Crystal	Space group	System	Functional	Result	measured
HgCd3SeTe3	Cm	-	DFT-r2SCAN	electron effective mass 0.06 m_e	-
Pd2Te3	R-3m, #166	-	DFT-HSE06	density of states within about 0.2 eV of the Fermi level 0.461 states/eV per atom	-
ScTa2Mg2	I4/mmm, #139	-	DFT-PBEsol	density of states within about 0.2 eV of the Fermi level 0.726 states/eV per atom	-
ordered Sn3.5Ge2.5Pb	Cm, #8	-	DFT-r2SCAN	density of states within about 0.4 eV of the Fermi level 0.100 states/eV per atom	-
Y4Ba3O9	R3, #146	under biaxial strain of +2% in the (10-10) plane	DFT-r2SCAN	computed band gap 3.92 eV	unstrained Y4Ba3O9 (R3): band gap 5.59 eV (powder, diffuse reflectance)
ZrSn2Se4Te2	P-3m1, #164	-	r2SCAN+D3(BJ)	volume 28.1 Å³/atom	-
TiSc2O	P6_3/mmc, #194	ε_biax = +2% in the (0001) plane, all other strains zero	DFT-PBEsol	density of states within about 0.2 eV of the Fermi level 0.882 states/eV per atom; energy relative to the unstrained cell 10.17 meV/atom; mean in-plane stress, positive in tension 5.282 GPa	-
SnRb2ClBr5	I4mm, #107	-	DFT-r2SCAN	reflectance at 589 nm 10.94 %; refractive index at 589 nm 1.988; extinction coefficient at 589 nm 0.010; refractive index at 193 nm 1.895; extinction coefficient at 193 nm 0.728	-